First-principles data

compound  space group  theory  longitudinal velocity of sound [km s⁻¹]  transverse sound velocity [km s⁻¹]  Debye temperature θ_D [K]  measured
Al₃Pd₂Sm  P6/mmm, No. 191  PBE  5.31  2.97  374  -
hexagonal close-packed Tc  -  vdW-DF-cx  6.72  3.59  493  longitudinal speed of sound = 6220 m/s (hcp, polycrystal, 298 K), transverse speed of sound = 3270 m/s (hcp, polycrystal, 298 K), Debye temperature = 411 K (A3)
hcp Cd  P63/mmc  optB88-vdW  2.69  1.24  144  longitudinal speed of sound = 2.78 km/s (plate (bulk) velocity), transverse speed of sound = 1500 m/s (from measured elastic properties), Debye temperature = 168 K (calorimetric, heat capacity Debye fit)
AlGeNd  I4₁md, No. 109  MS2  5.19  3.14  369  -
fcc Au  -  PBEsol  3.29  1.12  146  longitudinal speed of sound = 3240 m/s (293 K, hard-drawn), transverse speed of sound = 1.2 km/s (polycrystal, 295 K), Debye temperature = 170 K (fcc)
zinc-blende AlP  -  r²SCAN+rVV10  8.24  4.66  560  Debye temperature = 687 K (300 K)
B1 ClRb  -  PBE  3.02  1.69  164  longitudinal speed of sound = 3.07 km/s (rock salt, 300 K, Hill average of single-crystal elastic constants, ultrasonic pulse), transverse speed of sound = 1.658 km/s (isotropic speed), Debye temperature = 168 K (298 K, from elastic constants, sound velocities)
cubic AsGa  -  rev-vdW-DF2  4.79  2.82  324  longitudinal speed of sound = 5.12 km/s, transverse speed of sound = 3.35 km/s (single crystal, 300 K, piezoelectrically active shear mode), Debye temperature = 340 K (zincblende)
BrFeO₅Te₂  P2₁/c, No. 14  PBE  3.04  1.69  206  -
RuIn3  P42/mnm  MS2  4.52  2.57  301  Debye temperature = 258 K (single crystal, calorimetric, specific heat)
B₂CeCo₃  P6/mmm, No. 191  r²SCAN+D3  6.68  3.89  579  Debye temperature = 505 K (calorimetric, T^3 term of low-temperature specific heat)
skutterudite IrSb₃  -  rev-vdW-DF2  4.47  2.58  289  longitudinal speed of sound = 4675 m/s (skutterudite, 298 K, ultrasonic), transverse speed of sound = 2717 m/s, or 2.717 km/s (skutterudite, 298 K, ultrasonic), Debye temperature = 303 K (skutterudite)